- ZnB₁₂O₁₄(OH)₁₀ [No. 14], based on the r²SCAN-rVV10 crystal structure: HSE06 calculated least direct gap 7.94 eV
- L12 Fe₃Pt [No. 221]: r2SCAN0 spin moment of Fe 3.41 μB, spin moment of Pt 0.24 μB; vs measured: ordered moment 2.7 μB (for Fe), ordered moment 0.5 μB (Cu3Au type, for Pt, 4.2 K, atomically ordered)
- cubic Laves phase HfZn₂: BEEF-vdW longitudinal speed of sound 4.25 km/s, transverse speed of sound 2.38 km/s, Debye temperature 309 K; vs measured: Debye temperature 289 K (cubic Laves phase, MgCu2 type, polycrystal, calorimetric, at 0 K, zero field)
- Mn₂ZnAs₂ [No. 164]: RPBE spin moment of Mn 3.39 μB
- alpha-cesium lead trichloride: PBE+D3 lattice constant a 5.668 Å; vs measured: a = 5.605 Å (cubic)
- Pr₂Te₄O₁₁ [No. 15], geometry: r2SCAN: CAM-B3LYP (remark: 4f levels left out) calculated band gap 7.70 eV
- LiYF4 [I41/a]: PBE0 formation energy -3.95 eV per atom
- AlO(OH) [Pmn21]: LAK bulk modulus 156 GPa; vs measured: bulk modulus 162.9 GPa (single crystal, Brillouin scattering)
- tin selenohypodiphosphate (Sn₂P₂Se₆) [No. 14]: OFR2 formation energy -0.25 eV per atom
- Heusler Co₂MnSn: r2SCAN+D3 magnetic moment 1.29 μB per atom; vs measured: saturation moment per atom 1.27 μB (saturation magnetisation)
- 211 MAX phase chromium aluminum carbide: r2SCAN cohesive energy 4.67 eV per atom
- cerium orthophosphate (CePO₄) [No. 14]: SCAN formation energy -3.27 eV per atom; vs measured: formation enthalpy -3.392 eV/atom (powder, 298 K, oxide melt solution calorimetry)